DFT results

We ran HSE on Y7Ni2TeSe [Imm2] (+1% uniaxial strain along [001]) and found that its V/N is 25.8 Å³ per atom.
When α-tungsten carbide (-1.2% [1-100] uniaxial strain) is calculated with PET-MAD-S 1.6 (machine-learned potential), the V/N is 10.5 Å³ per atom. Measurements on unstrained WC (P-6m2) find a volume of 10.32 Å³/atom (diffraction).
We ran GGA-PBEsol on ordered LuTe0.5S0.5 [#194] and found that its polycrystalline shear wave velocity is 2.286 km/s and its θD from elastic constants is 270.0 K.
When PbCdSnTe3 [P3m1] is calculated with HSE (remark: doubtful), the calculated minimum direct energy gap is 0.926 eV.
We ran LDA on GeHfO4 [Amm2] and found that its CBM effective mass is 0.68 m_0.
We ran SOGGA11 on chalcopyrite silver gallium sulfide (+1% [100] uniaxial strain) and found that its strain energy is -10.68 meV/atom and its uniaxial stress σ (positive in tension) is -0.019 GPa.
We ran PBE0 on monoclinic Ba2BiTaO6 (uniaxial ε_[010] = -4.5%, ε⊥ = 0) and found that its calculated minimum direct energy gap is 3.995 eV. Experiment gives Ba2BiTaO6 (R-3) a band gap of 3.2 eV (film, 40 nm, optical absorption).
We ran OFR2 on ordered Sn0.3Ge0.7 [#119] (remark: doubtful: it includes the strain energy of another functional's geometry) and found that its heat of formation is 0.06 eV atom⁻¹.
When CsScZnF6 [#149] is calculated with SevenNet-0 (machine-learned potential), the heat of formation is -3.15 eV atom⁻¹.
We ran LDA on 3R-niobium disulfide (P = 1 GPa) and found that its V/N is 17.6 Å³ per atom.
When Cs3SbO4 [Imm2] is calculated with BEEF-vdW, the calculated minimum direct energy gap is 2.719 eV.
We ran HSE06+D3(BJ) on Sb3Te4 [#166] (remark: doubtful: it includes the strain energy of another functional's geometry) and found that its heat of formation is -0.03 eV atom⁻¹.
When Au2GaAsSe4 [I-4] is calculated with HSE, the CBM effective mass is 0.30 m_0.
We ran GGA-PBEsol on TaMnIr6 [#123] (parallel (FM) spin order) and found that its maximum local spin moment is 2.888 μB, its mean density of states in a window of roughly ±0.4 eV centred on EF is 0.742 states/eV per atom and its spin polarization near the Fermi level is 34.43 %.
We ran HSE on Cu3AgCd2Si2S8 [#5] and found that its calculated minimum direct energy gap is 2.241 eV.
We ran HSE12 on BaCu2O2 [#141] and found that its calculated minimum direct energy gap is 3.079 eV.
We ran AM05 on Sr2PdAg [#123] and found that its V/N is 26.8 Å³ per atom.
When tetragonal diplatinum silicide is calculated with vdW-DF-cx, the θD from elastic constants is 273.6 K.
We ran HISS on NiAgPd2In2 [#156] (+2% biaxial strain parallel to (11-20), zero out-of-plane strain) and found that its calculated energy band gap is 0.00 eV.
We ran vdW-DF-cx on Zr3PtS8 [#164] and found that its CBM effective mass is 0.60 m_0.
We ran rev-vdW-DF2 on Sn2HfCl8 [#12] and found that its heat of formation is -1.54 eV atom⁻¹.
We ran r²SCAN on Cu2MgGeSe4 [#82] and found that its V/N is 22.6 Å³ per atom.
We ran TASK on Au7Pd2In2 [Immm] and found that its mean density of states in a window of roughly ±0.4 eV centred on EF is 0.283 states/eV per atom.
We ran GGA-PBEsol on Mn6S4SeTe [#8] (uniaxial ε_[001] = +1.5%, ε⊥ = 0) (remark: not the ground state) and found that its mean density of states in a window of roughly ±0.4 eV centred on EF is 0.597 states/eV per atom, its spin polarization near the Fermi level is -23.06 %, its maximum local spin moment is 4.225 μB, its strain energy is 0.825 meV/atom and its uniaxial stress σ (positive in tension) is 0.852 GPa.
We ran PET-OMat-S (machine-learned potential) on Pb4GeTe5 [R-3m] and found that its heat of formation is -0.33 eV atom⁻¹.
We ran r²SCANh on Sb4Ta2O11 [P-1] (-1.5% biaxial strain in the (001) plane) and found that its calculated energy band gap is 3.61 eV.
When RhAsS [#31] is calculated with r²SCAN, the onset of the high-absorption region (α ≥ 10/μm) is 1.608 eV, the power reflection coefficient at 589 nm is 48.01 %, the n at 589 nm is 4.897, the imaginary refractive index (589 nm) is 1.704, the n at 193 nm is 1.450 and the imaginary refractive index (193 nm) is 2.163.
We ran r²SCAN+rVV10 on ordered Hf0.8Ti0.2SeTe [#156] (-0.75% [1-100] uniaxial strain) and found that its lattice constant a is 3.797 Å, its c lattice constant is 32.62 Å, its calculated density is 7.287 g/cm^3, its average nearest-neighbor distance ⟨dNN⟩ is 2.724 Å, its shortest Se–neighbor distance in the first coordination shell is 2.564 Å and its maximum distance from Se to its first-shell neighbors is 2.683 Å.
We ran HSE on ordered PbHg0.5Zn0.5Se2 [#6] and found that its heat of formation is -0.49 eV atom⁻¹.
We ran GGA-PBEsol on TcPt3O6 [#65] (under biaxial strain of +3% in the (010) plane) and found that its mean density of states in a window of roughly ±0.2 eV centred on EF is 0.427 states/eV per atom, its strain energy is 22.24 meV/atom and its half-trace of the in-plane stress tensor (compression negative) is 10.74 GPa.
When TiSnSSe3 [#8] (+2% biaxial strain parallel to (100), zero out-of-plane strain) is calculated with r²SCAN, the calculated energy band gap is 0.00 eV.
We ran PET-OMat-S (machine-learned potential) on Ca3Mg [Cmcm] (+1.5% uniaxial strain along [001]) and found that its V/N is 37.5 Å³ per atom.